Simulation summary

crystal, symmetry, measured, functional, remark, result
Cd2AsBr, R3m, -, SevenNet-l3i5+D3(BJ) (machine-learned potential), doubtful: the cell is unstable against strain in DFT, shear modulus (Hill average) 6.61 GPa; Young's modulus (Hill average) 18.48 GPa; elastic constant C11 56.59 GPa; elastic constant C12 36.71 GPa; elastic constant C13 17.02 GPa; elastic constant C33 36.01 GPa
Cd2SSe, P3m1, -, PET-OMat-S (machine-learned potential), -, shear modulus (Hill average) 16.05 GPa; Young's modulus (Hill average) 43.38 GPa; elastic constant C11 70.69 GPa; elastic constant C12 40.42 GPa; elastic constant C13 33.63 GPa; elastic constant C33 80.27 GPa
AlN, -, "shear modulus 126 GPa (ceramic, hot-pressed), Young's modulus 350 GPa (hexagonal, ceramic, approximate), Poisson's ratio 0.25 (ceramic, 298 K), Knoop hardness 1230 kgf/mm² (hexagonal, load 1 kgf)", PBEsol, -, shear modulus (Hill average) 119.8 GPa; Young's modulus (Hill average) 300.1 GPa; energy relative to the rocksalt structure -103.6 meV/atom; Poisson's ratio (Hill average) 0.253; Vickers hardness (empirical estimate) 18.09 GPa
orthorhombic W2MoO9, "Cmmm, no. 65", -, SevenNet-l3i5 (machine-learned potential), -, shear modulus (Hill average) 98.02 GPa; Young's modulus (Hill average) 243.4 GPa; Poisson's ratio (Hill average) 0.241; longitudinal speed of sound in a polycrystal 7.311 km/s; transverse speed of sound in a polycrystal 4.269 km/s; elastic Debye temperature 563.7 K
rutile MnF2, -, "shear modulus 31.65 GPa (rutile, 300 K, Hill average of single-crystal constants, pulse ultrasonic), ordered moment 4.98 μB (rutile, for Mn, extrapolated to 0 K), transverse speed of sound 2.76 km/s (rutile, polycrystal), Debye temperature 392.4 K (rutile, 293 K, from elastic constants, Hill average of single-crystal constants, pulse ultrasonic)", PBEsol, -, shear modulus (Hill average) 27.00 GPa; Young's modulus (Hill average) 74.09 GPa; largest spin moment on one atom 4.416 μB; transverse speed of sound in a polycrystal 2.617 km/s; elastic Debye temperature 373.2 K
Pd, -, "shear modulus 43 GPa (polycrystal, 298 K, coarse-grained, ultrasonic), Young's modulus 117 GPa (fcc), C11 227.1 GPa (single crystal, 300 K), C12 176.1 GPa (0 K, low-temperature limit), C44 71.73 GPa (cubic, single crystal, 300 K)", EAM (force field), -, shear modulus (Hill average) 49.35 GPa; Young's modulus (Hill average) 136.5 GPa; elastic constant C11 232.7 GPa; elastic constant C12 175.7 GPa; elastic constant C44 71.24 GPa
In6AsSb5, Cm, -, MACE-MPA-0 (machine-learned potential), -, shear modulus (Hill average) 17.34 GPa; Young's modulus (Hill average) 45.69 GPa; Poisson's ratio (Hill average) 0.318; Vickers hardness (empirical estimate) 2.618 GPa; longitudinal speed of sound in a polycrystal 3.457 km/s; transverse speed of sound in a polycrystal 1.788 km/s
monoclinic PdPTe, "Cm, no. 8", -, MACE-MPA-0 (machine-learned potential), doubtful: it relaxed to a cell whose proportions differ from the given one's by over 8%, shear modulus (Hill average) 23.58 GPa; Young's modulus (Hill average) 63.93 GPa; Poisson's ratio (Hill average) 0.356; longitudinal speed of sound in a polycrystal 3.787 km/s; transverse speed of sound in a polycrystal 1.792 km/s; elastic Debye temperature 221.2 K
cubic BaSrNiAsO6, "F-43m, no. 216", -, MACE-MPA-0 (machine-learned potential), -, shear modulus (Hill average) 73.95 GPa; Young's modulus (Hill average) 186.2 GPa; elastic constant C11 210.0 GPa; elastic constant C12 87.88 GPa; elastic constant C44 84.04 GPa
hexagonal Hf3Si3N8, "P-6, no. 174", -, MACE-MPA-0 (machine-learned potential), -, shear modulus (Hill average) 18.59 GPa; Young's modulus (Hill average) 53.41 GPa; elastic constant C11 166.3 GPa; elastic constant C12 156.0 GPa; elastic constant C13 91.55 GPa; elastic constant C33 251.4 GPa
hexagonal MgCu2ZrO4, "P-6m2, no. 187", -, rigid-ion Morse (force field), -, shear modulus (Hill average) 42.84 GPa; Young's modulus (Hill average) 116.9 GPa; elastic constant C11 219.8 GPa; elastic constant C12 181.8 GPa; elastic constant C13 62.96 GPa; elastic constant C33 248.0 GPa
wurtzite SiGe, "P6_3mc, no. 186", -, PBE, -, shear modulus (Hill average) 55.08 GPa; Young's modulus (Hill average) 132.7 GPa; energy relative to the R3 structure -131.3 meV/atom; Poisson's ratio (Hill average) 0.204; Vickers hardness (empirical estimate) 8.318 GPa
tetragonal PrPd2Sb2, "I4/mmm, no. 139", -, MACE-MPA-0 (machine-learned potential), -, shear modulus (Hill average) 22.49 GPa; Young's modulus (Hill average) 61.70 GPa; elastic constant C11 100.5 GPa; elastic constant C12 66.05 GPa; elastic constant C13 67.59 GPa; elastic constant C33 122.8 GPa
trigonal SnSi5, "P3m1, no. 156", -, PBE, -, shear modulus (Hill average) 52.03 GPa; Young's modulus (Hill average) 126.5 GPa; elastic constant C11 148.8 GPa; elastic constant C12 39.21 GPa; elastic constant C13 32.27 GPa; elastic constant C33 163.2 GPa
trigonal In6P2NAs3, "P31m, no. 157", -, MACE-MPA-0 (machine-learned potential), -, shear modulus (Hill average) 23.23 GPa; Young's modulus (Hill average) 61.93 GPa; elastic constant C11 95.43 GPa; elastic constant C12 52.18 GPa; elastic constant C13 37.10 GPa; elastic constant C33 112.0 GPa
Mg3CdZn2O6, P3m1, -, SevenNet-l3i5 (machine-learned potential), -, shear modulus (Hill average) 36.03 GPa; Young's modulus (Hill average) 97.73 GPa; elastic constant C11 166.4 GPa; elastic constant C12 91.36 GPa; elastic constant C13 85.78 GPa; elastic constant C33 161.6 GPa
rhombohedral MgZnO2, "R-3m, no. 166", -, PBE, -, shear modulus (Hill average) 76.50 GPa; Young's modulus (Hill average) 197.7 GPa; energy relative to the I-42d structure 28.72 meV/atom
rhombohedral VMoN2, "R-3m, no. 166", -, PET-OMAD-S (machine-learned potential), -, shear modulus (Hill average) 82.41 GPa; Young's modulus (Hill average) 227.7 GPa; elastic constant C11 440.7 GPa; elastic constant C12 205.2 GPa; elastic constant C13 303.3 GPa; elastic constant C33 387.3 GPa
orthorhombic CoPtAl2, "Imm2, no. 44", -, MACE-MPA-0 (machine-learned potential), -, shear modulus (Hill average) 55.78 GPa; Young's modulus (Hill average) 152.6 GPa; Poisson's ratio (Hill average) 0.367; longitudinal speed of sound in a polycrystal 5.234 km/s; transverse speed of sound in a polycrystal 2.396 km/s; elastic Debye temperature 340.5 K
CoPdF4, Cmmm, -, SevenNet-l3i5 (machine-learned potential), -, shear modulus (Hill average) 12.78 GPa; Young's modulus (Hill average) 36.94 GPa
orthorhombic MnCoNi2, "Pmmm, no. 47", -, PET-OMat-S (machine-learned potential), -, shear modulus (Hill average) 70.48 GPa; Young's modulus (Hill average) 183.6 GPa; highest zone-centre vibration of the computed cell 338.9 cm⁻¹
rhombohedral InBAsSb, "R3m, no. 160", -, PBE+D3(BJ), -, shear modulus (Hill average) 40.18 GPa; Young's modulus (Hill average) 101.0 GPa; elastic constant C11 122.4 GPa; elastic constant C12 38.97 GPa; elastic constant C13 34.86 GPa; elastic constant C33 167.3 GPa
PbSi2N4, P21/m, -, PET-OMAD-S (machine-learned potential), -, shear modulus (Hill average) 56.94 GPa; Young's modulus (Hill average) 153.6 GPa; Poisson's ratio (Hill average) 0.349; longitudinal speed of sound in a polycrystal 6.484 km/s; transverse speed of sound in a polycrystal 3.122 km/s; elastic Debye temperature 444.7 K
tetragonal LiNa2SbI6, "P4/m, no. 83", -, SevenNet-l3i5+D3(BJ) (machine-learned potential), -, shear modulus (Hill average) 6.31 GPa; Young's modulus (Hill average) 17.01 GPa; elastic constant C11 22.28 GPa; elastic constant C12 17.05 GPa; elastic constant C13 10.45 GPa; elastic constant C33 54.89 GPa
tetragonal InGaN2, "P-4m2, no. 115", -, PBEsol, -, shear modulus (Hill average) 73.92 GPa; Young's modulus (Hill average) 191.9 GPa; elastic constant C11 282.4 GPa; elastic constant C12 60.44 GPa; elastic constant C13 130.2 GPa
GaAs, -, "shear modulus 48.7 GPa, Young's modulus 116 GPa, C11 119 GPa (cubic, 298 K), C12 53.7 GPa (cubic, single crystal), C44 59.2 GPa (cubic, single crystal)", PBE, -, shear modulus (Hill average) 39.86 GPa; Young's modulus (Hill average) 97.93 GPa; elastic constant C11 98.18 GPa; elastic constant C12 41.04 GPa; elastic constant C44 49.83 GPa
orthorhombic RuNiSi2, "Pmc2_1, no. 26", -, PET-OMat-S (machine-learned potential), -, shear modulus (Hill average) 102.3 GPa; Young's modulus (Hill average) 260.4 GPa; Poisson's ratio (Hill average) 0.273; longitudinal speed of sound in a polycrystal 6.868 km/s; transverse speed of sound in a polycrystal 3.839 km/s; elastic Debye temperature 542.3 K
HfTi4NbC6, P3m1, -, PET-MAD-S 1.6 (machine-learned potential), -, shear modulus (Hill average) 179.5 GPa; Young's modulus (Hill average) 433.0 GPa; elastic constant C11 484.8 GPa; elastic constant C12 124.4 GPa; elastic constant C13 134.5 GPa; elastic constant C33 453.8 GPa
monoclinic HfVMoSi6, "P2, no. 3", -, PET-MAD-S 1.6 (machine-learned potential), -, shear modulus (Hill average) 130.5 GPa; Young's modulus (Hill average) 308.8 GPa
orthorhombic CGeSi4, "Imm2, no. 44", -, GFN1-xTB (tight binding), -, shear modulus (Hill average) 55.13 GPa; Young's modulus (Hill average) 141.8 GPa
hexagonal Sc2InGaS6, "P-6m2, no. 187", -, MACE-MPA-0 (machine-learned potential), -, shear modulus (Hill average) 20.53 GPa; Young's modulus (Hill average) 56.60 GPa; elastic constant C11 102.0 GPa; elastic constant C12 77.62 GPa; elastic constant C13 57.56 GPa; elastic constant C33 108.2 GPa
monoclinic In4Al4NP7, "Cm, no. 8", -, SevenNet-0 (machine-learned potential), -, shear modulus (Hill average) 28.22 GPa; Young's modulus (Hill average) 74.77 GPa; Poisson's ratio (Hill average) 0.325; Vickers hardness (empirical estimate) 4.261 GPa; longitudinal speed of sound in a polycrystal 5.380 km/s; transverse speed of sound in a polycrystal 2.741 km/s